Crystal & Symmetry & System & Theory & Remark & Result & experiment \\
\hline
TaAg$_{8}$ & I4/mmm, #139 & - & LAK & doubtful: it includes the strain energy of another functional's geometry & E$_{form}$ 0.31 eV per atom & - \\
CrFe$_{3}$ & Pm$\bar{3}$m, #221 & - & MACE-MPA-0 (machine-learned potential) & - & Voigt–Reuss–Hill shear modulus 62.01 GPa; E$_{Hill}$ 154.9 GPa; c$_{11}$ 131.0 GPa; c$_{12}$ 89.03 GPa; c$_{44}$ 123.1 GPa; Poisson's ratio (Hill) 0.249 & - \\
Co$_{2}$Pt & P$\bar{3}$m1, #164 & - & rMS-RPBEl & - & volume 12.5 Å³ per atom & - \\
LaMnNP & P4/nmm, #129 & ferromagnetic & DFT-PBEsol & - & E$_{form}$ -1.24 eV per atom & - \\
TiRu$_{6}$Si$_{5}$ & Cmmm, #65 & - & hybrid DFT (HSE06) & - & E$_{form}$ -0.94 eV per atom & - \\
NbCrPt$_{14}$ & P$\bar{1}$, #2 & - & DFT (r2SCAN) & - & volume 15.3 Å³ per atom & - \\
MnPt7 & Cmmm & -0.75% biaxial strain in the (001) plane & DFT (r2SCAN) & - & N(E) within ~0.2 eV of E$_{F}$ 1.036 states/eV per atom; DOS spin polarization near E$_{F}$ 14.46 %; largest atomic spin magnetic moment 3.918 μB & - \\
C4H12Cl2CoN20 & P4nc & at 4 GPa & PET-OMat-S (machine-learned potential) & - & volume 9.0 Å³ per atom & C4H12Cl2CoN20 (P4nc) at ambient pressure: volume = 10.23 Å³/atom (153 K, diffraction) \\
WPt$_{4}$ & I4/m, #87 & (110)-plane biaxial strain: +2.4%, cell clamped out of plane & OFR2 & - & N(E) within ~0.2 eV of E$_{F}$ 0.908 states/eV per atom & - \\
Y$_{3}$TiCo$_{8}$ & R3m, #160 & - & DFT-PBEsol & - & DOS spin polarization near E$_{F}$ -39.46 %; largest atomic spin magnetic moment 0.943 μB & - \\
HfSnO$_{4}$ & Pmn2$_{1}$, #31 & uniaxial [001] strain of +2% & DFT-PBEsol & - & calculated E$_{g}$ (direct) 2.267 eV & - \\
ZrGeO4 & I41/amd & - & DFT (r2SCAN) & - & calculated bandgap energy 5.12 eV & - \\
Ag4 Hg2 S1 Se1 Si2 Te6 & P1 & - & MACE-MPA-0 (machine-learned potential) & without LO-TO splitting & maximum zone-center phonon frequency (no LO-TO splitting) 418 cm⁻¹ & - \\
Sr$_{2}$Ir$_{4}$InGe$_{3}$ & P$\bar{4}$m2, #115 & - & DFT (r2SCAN) & - & ρ 10.88 g/cm^3; average nearest-neighbour interatomic distance 2.675 angstrom; lattice parameter a 4.296 angstrom; lattice constant c 10.56 angstrom; average nearest-neighbor distance at the 16-coordinate Sr site 3.344 angstrom & - \\
Zr$_{2}$Co$_{2}$Ag & Immm, #71 & - & PET-OMat-S (machine-learned potential) & - & lowest ω$_{opt}$(Γ) (< 0 if imaginary) 109.0 cm⁻¹ & - \\
Y6WS12 & R-3 & -1.6% biaxial strain in the (0001) plane & MACE-MPA-0 (machine-learned potential) & - & energy relative to the unstrained structure 3.909 meV atom⁻¹; average in-plane stress (σ$_{xx}$ + σ$_{yy}$)/2 (tensile > 0) -1.689 GPa & - \\
Ta3GaC2 & P63/mmc & - & DFT (r2SCAN) & - & calculated bandgap energy 0.00 eV & - \\
SrZrTi2O7 & C2 & on the lattice of CaZrTi2O7 & DFT-PBEsol & - & orientationally averaged effective hole mass (harmonic average) 1.854 m_e & - \\
Zr$_{2}$TaMn$_{3}$ & P4/mmm, #123 & +1.6% [001] uniaxial strain, lateral dimensions fixed & optPBE-vdW & - & calculated bandgap energy 0.00 eV & - \\
SbSeBr & P63mc & - & r²SCAN+D4 & - & E$_{form}$ -0.54 eV per atom & - \\
Cd$_{5}$MgS$_{3}$Te$_{3}$ & Cm, #8 & - & hybrid DFT (HSE06) & - & calculated E$_{g}$ (direct) 1.580 eV & - \\
ytterbium(II) iodide & Pnnm, #58 & shear strain of +1.8% between the [001] and [100] directions & DFT-PBEsol & - & threshold energy for strong absorption (10 per micrometer) 4.398 eV; reflectance R at λ = 589 nm 14.50 %; n(589 nm) 2.230; k at 589 nm 0.000; n(193 nm) 2.078; k at 193 nm 1.758 & - \\
BeZn$_{3}$Se$_{4}$ & P$\bar{4}$3m, #215 & uniaxial [001] strain of -1.5% & MS-B86bl & - & calculated E$_{g}$ (direct) 2.171 eV & - \\
Hg$_{2}$Mg$_{2}$S$_{3}$Te & Cm, #8 & - & DFT (LDA) & doubtful: it includes the strain energy of another functional's geometry & E$_{form}$ -0.73 eV per atom & - \\